Ga2SeS, sheet, +1% biaxial strain in its plane | DFT (PBE) | average distance from each atom to its closest neighbor: 2.405 Å | vertical height h between the lowest and highest atoms: 4.884 Å | shortest Se–X distance (X in the first shell): 2.489 Å | longest Se–X distance (X = first-shell neighbor): 2.502 Å
orthorhombic FeVO4 [Cmcm] | r2SCAN meta-GGA (remark: not the ground state) | largest single-site spin moment (m_max): 4.127 μ_B [observed: FeVO4 (P-1): ordered moment 4.51 μB (for Fe, the largest of three sites, along the ellipse's major axis, at 2 K, by neutron diffraction)]